Simulation summary

Task: estimate the PET-MAD-S 1.6 (machine-learned potential) result for CaCdMg2S4 (space group Cm, #8).
Answer: formation enthalpy -1.6 eV atom⁻¹

Q: What does PBE+U give for KO4SiV (space group P6_3, #173)?
A: The formation enthalpy is -2.7 eV atom⁻¹.

Task: estimate the vdW-DF-cx result for Cu2S4SnZn (space group I-42m, #121).
Answer: formation enthalpy -0.6 eV atom⁻¹
Measurements on Cu2S4SnZn (I-4) find a formation enthalpy of -468 kJ/mol (at 298 K, by reaction calorimetry from simple sulphides).

Q: What does LAK give for MgLi2Sn (space group Fm-3m) (remark: doubtful: it includes the strain energy of another functional's geometry)?
A: The formation enthalpy is -0.3 eV atom⁻¹.

Q: What does DFT (PBE) give for Au7Bi3Pd3Sn2 (space group P3m1, #156)?
A: The formation enthalpy is -0.1 eV atom⁻¹.

Task: estimate the r2SCAN meta-GGA result for N6Ta5W (space group Cm, #8).
Answer: formation enthalpy -1.1 eV atom⁻¹

Q: What does SCAN give for C3Si2 (space group R3m, #160) (remark: doubtful: it includes the strain energy of another functional's geometry)?
A: The formation enthalpy is 0.5 eV atom⁻¹.

Task: estimate the RPBE result for Al3O4 (space group Imma, #74) (remark: doubtful: it includes the strain energy of another functional's geometry).
Answer: formation enthalpy -2.4 eV atom⁻¹

Q: What does MACE-MPA-0 (machine-learned potential) give for CuGaS2 (space group P6_3/mmc, #194)?
A: The formation enthalpy is -0.4 eV atom⁻¹.

Task: estimate the PET-OMat-S (machine-learned potential) result for TiP-type AsZr.
Answer: formation enthalpy -1.1 eV atom⁻¹

Task: estimate the DFT (PBEsol) result for O4SiSn (space group P-3m1, #164) (remark: doubtful: it includes the strain energy of another functional's geometry).
Answer: formation enthalpy -1.8 eV atom⁻¹

Q: What does DFT (PBEsol) give for a free-standing 2D crystal of Se2W?
A: The formation enthalpy is -0.6 eV atom⁻¹.

Task: estimate the PET-OMat-S (machine-learned potential) result for Cd2MgS4Zn (space group Pm, #6).
Answer: formation enthalpy -0.9 eV atom⁻¹

Task: estimate the r2SCAN meta-GGA result for Hf2MoCN2 (space group P-3m1).
Answer: formation enthalpy -1.2 eV atom⁻¹

Q: What does SevenNet-l3i5 (machine-learned potential) give for GaO3Sc (space group C2/m, #12)?
A: The formation enthalpy is -2.7 eV atom⁻¹.

Q: What does LAK give for Co2NiRu (space group P4/mmm, #123) (remark: doubtful)?
A: The formation enthalpy is 0.0 eV atom⁻¹.

Task: estimate the DFT (PBEsol) result for CsS6Te2 (space group R-3m, #166).
Answer: formation enthalpy 0.0 eV atom⁻¹

Q: What does r²SCAN+rVV10 give for InO6PPb2 (space group Pmm2, #25) (remark: doubtful: it includes the strain energy of another functional's geometry)?
A: The formation enthalpy is -1.8 eV atom⁻¹.

Task: estimate the DFT (PBEsol) result for O3TiV (space group R3c, #161).
Answer: formation enthalpy -2.7 eV atom⁻¹

Q: What does DFT (PBE) give for tetragonal perovskite O3SnSr?
A: The formation enthalpy is -2.2 eV atom⁻¹.

Q: What does LAK give for CNbSiTi (space group R3m, #160) (remark: doubtful: it includes the strain energy of another functional's geometry)?
A: The formation enthalpy is -0.5 eV atom⁻¹.

Q: What does DFT (PBEsol) give for AlO4ScZn (space group R3m, #160)?
A: The formation enthalpy is -2.6 eV atom⁻¹.

Task: estimate the r2SCAN meta-GGA result for As8GeSiSn4 (space group Pm, #6).
Answer: formation enthalpy 0.1 eV atom⁻¹

Q: What does MACE-MPA-0 (machine-learned potential) give for Au2PbSn2Zn (space group R3m, #160)?
A: The formation enthalpy is -0.1 eV atom⁻¹.